DFT results

At the DFT (PBEsol) level, monoclinic ordered Ge₀.₅Si₀.₅O₂ in P2, #3 (remark: doubtful) shows a hole mass (harmonic mean over directions) of 4.979 m_e.

At the DFT (PBE) level, tetragonal Ba₂ZrSnO₆ in P4/mmm, #123 shows an elastic constant C33 of 275.1 GPa, an elastic constant C44 of 85.80 GPa, a Poisson's ratio (Hill average) of 0.240, a longitudinal speed of sound in a polycrystal of 6.364 km/s, a transverse speed of sound in a polycrystal of 3.722 km/s and an elastic Debye temperature of 499.9 K.

At the DFT (PBE) level, tetragonal WReO₆ in P4/mmm, #123 (+3% (110) biaxial strain, out-of-plane dimension fixed) shows a density of states within about 0.2 eV of the Fermi level of 0.189 states/eV per atom and a mean in-plane stress, positive in tension of 14.17 GPa.

At the SevenNet-l3i5 (machine-learned potential) level, rhombohedral BiNiO₃ in R3c, #161 (+4.5% isotropic strain within the (112̄0) plane) shows a volume of 13.4 Å³ per atom.

At the PBE+D3(BJ) level, hexagonal Mo₃ReS₈ in P6̄m2, #187 (uniaxial strain ∥ [112̄0]: +2%) shows a density of states within about 0.4 eV of the Fermi level of 0.263 states/eV per atom, an energy relative to the unstrained cell of 3.445 meV/atom and a uniaxial stress, positive in tension of 3.062 GPa.

At the SevenNet-0 (machine-learned potential) level, MgZn6O7 in Cm shows a volume of 12.4 Å³ per atom.

According to r2SCAN meta-GGA, InBNSb in P3m1 has a lattice constant a of 3.621 Å, a lattice constant c of 6.129 Å, a density of 6.238 g/cm³, a mean distance to the nearest neighbour of 1.901 Å, a shortest distance from Sb to its first shell of neighbours of 2.308 Å and a longest distance from Sb to its first shell of neighbours of 2.308 Å.

According to rev-vdW-DF2, 2H-MoTe₂ in P6₃/mmc, #194 (+1% isotropic strain within the (0001) plane) has an energy relative to the unstrained cell of 2.198 meV/atom and a mean in-plane stress, positive in tension of 1.451 GPa.

In the lab, InP (F-43m) shows a shear modulus of 34.3 GPa (isotropic average of measured elastic constants). In the lab, InP (zincblende, F-43m) shows a Young's modulus of 92 GPa (single crystal, 300 K, any direction within (111) plane, derived from measured elastic constants, ultrasound velocity). According to DFT-LDA, wurtzite InP in P63mc has a shear modulus (Hill average) of 33.42 GPa, a Young's modulus (Hill average) of 86.66 GPa, an elastic constant C11 of 119.4 GPa, an elastic constant C12 of 52.29 GPa and an elastic constant C13 of 39.35 GPa.

According to DFT (PBEsol), rhombohedral PbSnSe₂ in R3̄m, #166 has a lowest optical phonon at the zone centre (negative if imaginary) of 43.42 cm⁻¹.

At the PET-OMat-S (machine-learned potential) level, Ag3Cu3Sn2 in Pm shows a bulk modulus of 83 GPa.

At the r2SCAN meta-GGA level, ZrAg5Sn2 in Pmm2 shows a density of states within about 0.2 eV of the Fermi level of 0.423 states/eV per atom.

According to r2SCAN meta-GGA, rhombohedral PtCu₄ in R3̄m, #166 has a density of 11.91 g/cm³, a mean distance to the nearest neighbour of 2.532 Å, a lattice constant a of 2.638 Å, a lattice constant c of 31.18 Å and a mean distance from the Pt site to its 12 nearest neighbours of 2.659 Å.

At the PBE+U level, rhombohedral CoZrO₃ in R3c, #161 shows a net moment of 0.00 μB per atom.

At the DFT (PBE) level, rhombohedral Fe₂CoMn in R3m, #160 (-1.5% isotropic strain within the (0001) plane) (remark: doubtful) shows a volume of 10.5 Å³ per atom.

At the HSE06 hybrid DFT level, cubic Cs₂LiSbI₆ in Fm3̄m, #225 (at p = 3 GPa) shows a calculated smallest direct gap of 2.790 eV.